Crystal & Symmetry & System & Functional & Remark & Result & measured \\
\hline
Co2AlSn2 & P-3m1 & -1% biaxial strain in the (10-10) plane & PBEsol+DMFT & - & computed energy band gap 0.0 eV & - \\
VMnCo4Ga2 & R-3m & R-3m ordering, 50% unlike pairs & r²SCAN & - & DOS near E_F (about ±0.4 eV) 0.566 states/eV per atom; spin polarization around the Fermi energy 28.64 %; largest local spin magnetic moment μ_spin 3.307 μ_B; relative energy vs. the R-3m ordering with 100% heteroatomic pairs 59.65 meV atom⁻¹ & - \\
C8H8BrNO2 & P21 & - & HSE06+D3(BJ) & doubtful: it includes the strain energy of another functional's geometry & enthalpy of formation -0.3 eV per atom & - \\
Co2NiPd & P21/m & cell parameters taken from Co2NiCu & PBEsol+DMFT & - & largest screened d-shell local moment in the paramagnetic phase 0.880 μ_B; maximum instantaneous local moment of a d shell 1.645 μ_B; ratio of the quasiparticle effective mass to the band mass 2.225 & - \\
CaSrSc4O8 & P-31m & - & PBEsol & - & frequency of the lowest Γ-point optical mode (negative values denote imaginary frequencies) -152.5 cm^-1 & - \\
C12H8AuN5O3 & C2 & +1.5% (001) biaxial strain, out-of-plane dimension fixed & r²SCAN+D4+SOC & - & computed minimum direct band gap 1.473 eV & - \\
V3Se4 & P-1 & +1.5% [001] uniaxial strain & PBEsol+DMFT & - & largest screened d-shell local moment in the paramagnetic phase 2.129 μ_B; maximum instantaneous local moment of a d shell 2.563 μ_B & - \\
BaAu5Zn & I-4m2 & - & MACE-MPA-0 (machine-learned potential) & - & compression modulus 82 GPa & - \\
Cd2HgSe2Te & Cm & - & r²SCAN & - & hole effective mass (harmonic mean over directions) 0.114 m_e & - \\
C6F4I2 & P21/c & - & r²SCAN+D3(BJ) & - & computed energy band gap 3.2 eV & - \\
ZrTiPd2Si2 & R3m & +0.8% equibiaxial strain in (11-20) & PET-OMat-S (machine-learned potential) & - & strain energy per atom 1.617 meV atom⁻¹; average in-plane stress (tensile positive) 1.810 GPa & - \\
GaAlPAs & Pmm2 & under an applied pressure of 1.5 GPa & M08-SO & - & computed minimum direct band gap 3.898 eV & - \\
Sr2GaO3Br & P4/nmm & at 9 GPa & HSE06 & - & computed energy band gap 4.5 eV & - \\
Sn3CGe2 & P-4m2 & -0.75% [001] uniaxial strain & TASK & - & DOS near E_F (about ±0.4 eV) 0.086 states/eV per atom & - \\
Ga3NAs2 & Imm2 & - & r²SCAN & - & computed energy band gap 0.0 eV & - \\
Ba2CoPtN & P4/mmm & under an applied pressure of 6 GPa & HSE06 & - & mean atomic volume 22 A^3/atom & - \\
AsCl5 & C2/m & - & r²SCAN+D3(BJ) & doubtful & hole effective mass (harmonic mean over directions) 1.684 m_e & - \\
Cr2Co3Ir3 & Fmmm & +2.25% uniaxial strain along [100], other dimensions held & PBEsol & doubtful & net spin moment 0.0 μB per atom & - \\
CaSbS3 & R-3 & - & HSE06+D3(BJ) & - & computed energy band gap 2.5 eV & - \\
MoAl12 & Im-3 & - & r²SCAN & - & unit cell dimension a 7.530 Å; crystallographic density D_x 3.265 g/cm3; average nearest-neighbour interatomic distance 2.709 Å & a = 7.573 Å (body-centred cubic), density 3.28 g/cm³ (pycnometric) \\
VSn & P6/mmm & +2% equibiaxial strain in (10-10) & TM & - & DOS near E_F (about ±0.2 eV) 0.859 states/eV per atom & - \\
Cs5CuO2Te & P4/mmm & - & HSE06 & - & computed energy band gap 1.9 eV & - \\
C14 TiCr2 & P63/mmc & - & HSE06 & - & mean atomic volume 13 A^3/atom & volume 14.05 Å³/atom (diffraction) \\
Sc4PAsBi2 & P2/m & -3% equibiaxial strain in (010) & r²SCAN & - & mean atomic volume 22 A^3/atom & - \\